DFT results

[GGA-PBEsol] rock-salt CrN [Fm-3m] (remark: not the ground state): θ_D from elastic constants = 634.5 K
[DFT-LDA] rhombohedral tantalum ditelluride [R-3m], -3% uniaxial deformation along [11-20] (remark: without LO-TO splitting): highest optical phonon frequency at Γ = 223 1/cm
[GGA-PBEsol] orthorhombic Al3Cd5 [Amm2]: average volume per atom = 20.0 Å³/atom
[GGA-PBE] trigonal AsCdClHg [P3m1], under 0.5 GPa: average volume per atom = 31.0 Å³/atom
[GGA-PBEsol] ZrTi2VC4 [Pmmm], -2.4% biaxial strain in the (001) plane: DOS within ~0.2 eV of E_F = 0.308 states/eV per atom
[PBE+D3(BJ)] trigonal SSeW [P3m1], (0001) plane strained biaxially by +2.4%: average volume per atom = 19.3 Å³/atom
[PET-OMat-S (machine-learned potential)] orthorhombic IrMoO5 [Amm2], ε_biax = +1.6% in the (001) plane, all other strains zero: E(ε) − E(0) = 10.63 meV atom⁻¹, mean in-plane stress σ_∥ (positive = tensile) = 7.584 GPa
[GGA-PBE] trigonal B3Ga2InN6 [P3m1]: formation energy = -0.17 eV atom⁻¹
[GGA-PBE] trigonal Ga3O6Sc [P-3m1], lattice fixed to that of ScIn3O6: calculated direct band gap = 0.761 eV
[CHGNet 0.3.0 (machine-learned potential)] monoclinic Ge3Ni4Si [Pm], (010) plane strained biaxially by +0.8%: average volume per atom = 13.4 Å³/atom
[r²SCAN] MgCdSe2 [P3m1]: ε_s = 8.1
[TPSS] Zr2Ni [I4/mcm]: DOS within ~0.2 eV of E_F = 1.010 states/eV per atom
[r²SCAN] monoclinic LaO8Ta2Y [C2]: isotropic aggregate V_S = 2.979 km s⁻¹, θ_D from elastic constants = 421.1 K
[optB88-vdW] orthorhombic CoFeNiPt [Pmmm]: DOS within ~0.2 eV of E_F = 0.740 states/eV per atom, ⟨v_F⟩ = 3.608 10⁵ m/s, DOS spin polarization near E_F = -49.79 %, modulus of rigidity (Hill average) = 101.3 GPa, Young's modulus (Voigt–Reuss–Hill average) = 262.2 GPa, highest spin magnetic moment among all atomic sites = 2.932 μB
[GGA-PBE] tetragonal CoGa8Y2 [P4/mmm]: lattice constant a = 4.245 Å, unit-cell parameter c = 11.15 Å, mass per unit volume = 6.567 g/cm^3, avg. NN distance r_NN = 2.764 Å, smallest first-neighbour distance of gallium = 2.485 Å, maximum distance from Ga to its first-shell neighbors = 3.037 Å; vs experimental value: a = 4.249, c = 11.053 Å (tetragonal Ho2CoGa8 type, powder XRD)
[GGA-PBEsol] Pb2TiZrO6 [Amm2]: average volume per atom = 13.5 Å³/atom
[HSE06@PBE] PbSrHfSnO6 [Pmmm]: calculated band gap = 4.59 eV
[GGA-PBEsol] monoclinic CdO8Sn2Zn3 [Pm], [001] axis strained by -3.6%, remaining dimensions unchanged: avg. NN distance r_NN = 1.976 Å, smallest first-neighbour distance of cadmium = 2.058 Å, maximum distance from Cd to its first-shell neighbors = 2.290 Å
[revTPSS] HfMoP2 [Imm2]: density of states at the Fermi level = 0.147 states/eV per atom
[GGA-PBEsol] SrHfSb6 [Cm], at 6 GPa: DOS within ~0.2 eV of E_F = 0.451 states/eV per atom
[GGA-PBEsol] WSeTe, sheet, +2% uniaxial strain in its plane, at right angles to a shortest lattice vector: CBM depth below vacuum = 3.55 eV
[TPSS] cubic silver [Fm-3m] (remark: doubtful): DOS within ~0.2 eV of E_F = 0.261 states/eV per atom
[GGA-PBEsol] VW3 [Cmmm], +2.4% biaxial strain in the (010) plane: minimum optical phonon frequency ω_min at the Γ point (imaginary modes negative) = 86.50 1/cm
[GW (G0W0 from PBE)] vacancy-ordered double perovskite Cs2SnCl6 [Fm-3m]: calculated direct band gap = 5.235 eV; vs experimental value: band gap 3.9 eV (vacancy-ordered double perovskite)
[GGA-PBEsol] cubic titanium dioxide [Fm-3m], lattice fixed to that of HfO2 (remark: without LO-TO splitting): highest optical phonon frequency at Γ = 458 1/cm; vs experimental value: unstrained TiO2 (rutile, P42/mnm): highest zone-centre phonon 826 cm⁻¹ (B2g, highest Raman-active mode)
[GGA-PBEsol] Ce2BiO2 [I4/mmm]: lattice constant a = 3.974 Å, unit-cell parameter c = 12.77 Å, mass per unit volume = 8.584 g/cm^3, avg. NN distance r_NN = 2.542 Å; vs experimental value: a = 4.037, c = 13.746 Å (ThCr2Si2-type, powder, diffraction)
[rev-vdW-DF2] hexagonal MoSe2Te2W [P-6m2], ε_biax = +2.4% in the (0001) plane, all other strains zero: minimum optical phonon frequency ω_min at the Γ point (imaginary modes negative) = 21.75 1/cm
[rVV10] CaB6 [Pm-3m], +2.4% biaxial strain in the (110) plane: average volume per atom = 10.5 Å³/atom; vs experimental value: unstrained CaB6 (Pm-3m): volume 10.17 Å³/atom (diffraction)
[GGA-PBEsol] tetragonal PdTi2Zn [P4/mmm]: formation energy = -0.35 eV atom⁻¹
[PET-MAD-S 1.6 (machine-learned potential)] tetragonal silver(II) fluoride [P4_2/mnm] (remark: doubtful: it includes the strain energy of another functional's geometry): formation energy = -1.28 eV atom⁻¹; vs experimental value: AgF2 (α, Pbca): formation enthalpy -365 kJ/mol, or -1.26 eV/atom
[MACE-MPA-0 (machine-learned potential)] cubic titanium monoboride [Fm-3m], lattice fixed to that of TiC: isotropic aggregate V_P = 10.45 km s⁻¹, isotropic aggregate V_S = 5.267 km s⁻¹, θ_D from elastic constants = 811.7 K; vs experimental value: unstrained TiB (Pnma): Debye temperature 662 K (calorimetric, traces of TiB2, low-temperature specific heat)
[r²SCAN] tetragonal N5NbTi3Zr [I4mm], (001) plane strained biaxially by +1.2%: out-of-plane strain normal to (001) = -0.538 %